- Nb₂Ni₃Ag (#166): PET-OMat-S (machine-learned potential) second-order elastic constant C44 61.39 GPa, VRH Poisson's ratio 0.330, longitudinal sound speed in the polycrystalline material 5.430 km/s, polycrystalline shear wave velocity 2.733 km/s, θ_D from elastic constants 376.4 K
- WZrSiGe (#25): PET-MAD-S 1.6 (machine-learned potential) (remark: doubtful: it relaxed to a cell whose proportions differ from the given one's by over 8%) lowest zone-center optical phonon frequency (negative if imaginary) 111.3 cm⁻¹
- RuCuAl₂ (#67): PBEsol volume 13.1 A^3/atom
- CdHgSeTe (#156): PBE+D3(BJ) lowest zone-center optical phonon frequency (negative if imaginary) 17.37 cm⁻¹
- 2H-GaSb: B3LYP computed E_g^dir 1.156 eV; vs measured: GaSb (P63mc): band gap 0.84 eV (nanostructure, monochromated valence EELS onset)
- NaBiSn₂O₆ (#99): GLLB-SC (remark: doubtful) orientationally averaged effective hole mass (harmonic average) 1.970 m0
- HfTiSe₂Te₂, two-dimensional (2D) nanosheet: WC density of states within about 0.2 eV of the Fermi energy 0.307 states/eV per atom
- ordered Ge₀.₂₅Si₀.₇₅ (#160): PET-OMAD-S (machine-learned potential) lowest zone-center optical phonon frequency (negative if imaginary) 84.54 cm⁻¹
- ordered AlP₀.₈As₀.₂ (#82), -3% (001) biaxial strain: PBEsol orientationally averaged effective hole mass (harmonic average) 0.330 m0, total energy per atom referenced to zero strain 15.39 meV/atom, mean in-plane stress σ_∥ (positive = tensile) -4.017 GPa
- Fe₂Co₃Au₃ (#115): RPBE magnetic moment per atom 1.38 μB per atom
- V6CN2 (P312): SevenNet-0 (machine-learned potential) volume 10.6 A^3/atom
- ordered ZnSe₀.₅Te₀.₅ (#160), under uniaxial strain of -2% in the [0001] direction: CHGNet 0.3.0 (machine-learned potential) lowest zone-center optical phonon frequency (negative if imaginary) 37.39 cm⁻¹
- Mg₄Cd₄S₅Se₃ (#160), lattice fixed to that of Mg₄Zn₄S₅Se₃: PBE electron effective mass m* 0.20 m0
- YCl₃ (#176), under 1 GPa: PBEsol (remark: doubtful) orientationally averaged effective hole mass (harmonic average) 1.112 m0
- ordered GaSe₀.₅S₀.₅, two-dimensional (2D) nanosheet, +1% in-plane biaxial strain: PBE lowest zone-center optical phonon frequency (negative if imaginary) 60.78 cm⁻¹
- HfMoO₄F₂ (#47), under 2 GPa: TPSS density of states within about 0.2 eV of the Fermi energy 0.236 states/eV per atom
- Hf₂ZrMoN₄ (#99): PET-OMat-S (machine-learned potential) volume 11.5 A^3/atom
- NbW₂ (#69): CHGNet 0.3.0 (machine-learned potential) bulk elastic modulus 286 GPa
- Ba₂BiTaO₆ (#123), under 4 GPa: TPSS density of states within about 0.2 eV of the Fermi energy 0.106 states/eV per atom
- CdZn3S4 (Pm): rSCAN (remark: doubtful: it includes the strain energy of another functional's geometry) ΔH_f -0.94 eV atom⁻¹
- α-quartz GeO2 (P3121), +1.2% biaxial strain in the (0001) plane: HSE06@PBE computed E_g^dir 5.300 eV; vs measured: unstrained GeO2 (hexagonal, quartz type, P3121): band gap 6.6 eV
- Pb₂ZrTiO₆ (#87), +2.4% (001) biaxial strain: PBEsol computed E_g^dir 2.181 eV
- HfNb₂CN₂ (#156), -1% (112̄0) biaxial strain: PBE density of states within about 0.2 eV of the Fermi energy 0.408 states/eV per atom
- Al₂SiO₅ (#58), -0.75% (001) biaxial strain: MACE-MPA-0 (machine-learned potential) total energy per atom referenced to zero strain 0.983 meV/atom, mean in-plane stress σ_∥ (positive = tensile) -1.915 GPa